Compound & Space group & measured & Method & E$_{f}$ [eV atom⁻¹] \\
\hline
Au1 K1 S2 & P4/mbm & - & r²SCAN+rVV10 & -0.69 \\
L12 YPt$_{3}$ & Pm$\bar{3}$m & formation enthalpy = -347.6 kJ/mol (direct synthesis calorimetry) & DFT (r2SCAN) & -1.06 \\
Ca1 F3 Li1 & R3c & - & DFT (r2SCAN) & -3.74 \\
Ti9Al5N5 & P3m1 & - & r²SCAN+rVV10 & -1.31 \\
I4 Pt1 Rb2 & P4/mmm & - & r²SCAN+rVV10 & -1.03 \\
Be1 Ge1 Rh2 & Fm$\bar{3}$m & - & DFT (r2SCAN) & -0.59 \\
As1 Ni1 Sc1 & Pnma & - & DFT (r2SCAN) & -1.09 \\
Tb$_{5}$Al$_{4}$C$_{6}$H$_{2}$ & R3m & - & DFT (r2SCAN) & -0.52 \\
Ge3 Ir1 La1 & I4mm & - & DFT (r2SCAN) & -0.77 \\
Ga4 Ni3 & P4/mmm & - & DFT (PBE) & -0.34 \\
Cr1 O4 Sr1 & I4$_{1}$/amd & Cr1 O4 Sr1 (monoclinic, P21/c): formation enthalpy = -1435 kJ/mol, or -2.479 eV/atom & r²SCAN+rVV10 & -2.57 \\
F1 Lu1 O1 & F$\bar{4}$3m & - & hybrid DFT (HSE06) & -3.89 \\